{"formula": "monoclinic Y2FeGaO6", "sg": "#14", "case": "gap: HSE06, wavelength: 256, period: 103, width: 31, height: 155", "xc": "r2SCAN+U with the gap of HSE06, with independent particles", "film's refractive index n at 256 nm": 2.46, "film's extinction coefficient k at 256 nm": 0.47}
{"formula": "monoclinic Pr2CuSi2 (100) surface", "sg": "#12", "xc": "r2SCAN meta-GGA", "work function [eV]": 3.00}
{"formula": "orthorhombic Bi2WO6", "sg": "#41", "xc": "r2SCAN+rVV10", "volume [Å³ per atom]": 13.6, "experimental value": "Bi2WO6 (Pca21): volume 13.55 Å³/atom (diffraction)"}
{"formula": "orthorhombic La3ZnSi2", "sg": "#62", "xc": "r2SCAN+rVV10", "formation energy [eV per atom]": -0.67}
{"formula": "PbGeO4", "sg": "I-4", "xc": "HSE06 hybrid DFT", "calculated least direct gap [eV]": 3.19}
{"formula": "orthorhombic CaNiIn4", "sg": "#63", "xc": "linear response in r2SCAN", "electron-phonon coupling λ in r2SCAN, with any correction for spin-orbit coupling": 0.31}
{"formula": "monoclinic Sc5Se5S", "sg": "#12", "xc": "r2SCAN meta-GGA", "density [g/cm³]": 4.61, "energy above competing phases [meV/atom]": 16, "cohesive energy [eV/atom]": 5.22, "states at Fermi level [per eV per atom]": 0.36}
{"formula": "PdTe2", "sg": "P-3m1", "xc": "r2SCAN+rVV10", "density [g/cm³]": 8.18, "energy above competing phases [meV/atom]": -52, "cohesive energy [eV/atom]": 3.50, "states at Fermi level [per eV per atom]": 0.47, "experimental value": "density 8.3 g/cm³ (Cd(OH)2 (C6) type, single crystal, X-ray density)"}
{"formula": "triclinic SrWN3", "sg": "#1", "xc": "r2SCAN meta-GGA", "lattice thermal conductivity in its best direction at 300 K by the Boltzmann equation in r2SCAN [W/(m K)]": 9.70}
{"formula": "tetragonal LaFeRhGe2", "sg": "#119", "xc": "r2SCAN meta-GGA", "formation energy [eV per atom]": -0.69}
{"formula": "orthorhombic InSbSe (201) surface", "sg": "#62", "xc": "r2SCAN+rVV10", "surface energy [J/m²]": 0.41}
{"formula": "monoclinic In2Sn", "sg": "#12", "xc": "vdW-DF3-opt2", "net magnetic moment [μB per atom]": 0.00}
{"formula": "CaMnGeO4", "sg": "Pnma", "case": "(201) surface", "xc": "r2SCAN+U", "remark": "may be polar", "surface energy [J/m²]": 1.07}
{"formula": "tetragonal TiGaAl2", "sg": "#123", "xc": "r2SCAN meta-GGA", "net magnetic moment [μB per atom]": 0.00}
{"formula": "cubic Laves phase LuCo2", "sg": "#227", "xc": "r2SCAN meta-GGA", "formation energy [eV per atom]": -0.20}
{"formula": "orthorhombic Ca2NbO4", "sg": "#55", "xc": "r2SCAN meta-GGA", "largest atomic moment [μB]": 0.41, "magnetisation [T]": 0.00, "lead of parallel spins over the best other order [meV per magnetic atom]": -30}
{"formula": "trigonal ZnRe2O8", "sg": "#164", "xc": "the Bethe-Salpeter equation for an X-ray absorption spectrum (on r2SCAN's bands)", "remark": "at one of O's 2 sites", "cross-section at the first peak of the O K edge by the Bethe-Salpeter equation [Mb]": 3.42}
{"formula": "monoclinic Ba3Sn2P4", "sg": "#14", "xc": "AMSET without the carriers' screening of phonons (r2SCAN's bands fitted to HSE06's, with spin-orbit coupling)", "share of polar phonons in the pure crystal's scattering of holes at 600 K [%]": 96, "ratio of the best axis's peak power factor with holes at 600 K by AMSET to the worst axis's at that doping": 3.6, "peak power factor with holes at 600 K by AMSET along the best axis [μW/(cm K²)]": 5.1, "conductivity with 10¹⁹ holes per cm³ at 600 K by AMSET [S/cm]": 3, "mobility with 10¹⁹ holes per cm³ at 600 K by AMSET [cm²/(V s)]": 2}
{"formula": "ScAs5O14", "sg": "P21/c", "case": "no spin", "xc": "r2SCAN meta-GGA", "calculated least direct gap [eV]": 3.26}
{"formula": "monoclinic InSbBr6", "sg": "#5", "xc": "HSE06 hybrid DFT", "calculated least direct gap [eV]": 3.35, "calculated band gap with spin-orbit coupling [eV]": 2.81}
{"formula": "tetragonal Fe3Co7", "sg": "#123", "xc": "r2SCAN meta-GGA", "formation energy [eV per atom]": -0.13}
{"formula": "cubic Ba6ZrS8", "sg": "#225", "xc": "r2SCAN meta-GGA", "shear modulus [GPa]": 25, "Young's modulus [GPa]": 63}
{"formula": "monoclinic V2(SO4)3", "sg": "#14", "xc": "r2SCAN+U", "calculated band gap [eV]": 1.45}
{"formula": "TeO3", "sg": "R-3c", "xc": "r2SCAN+rVV10", "density [g/cm³]": 6.42, "energy above competing phases [meV/atom]": -74, "cohesive energy [eV/atom]": 3.78, "experimental value": "density 5.07 g/cm³"}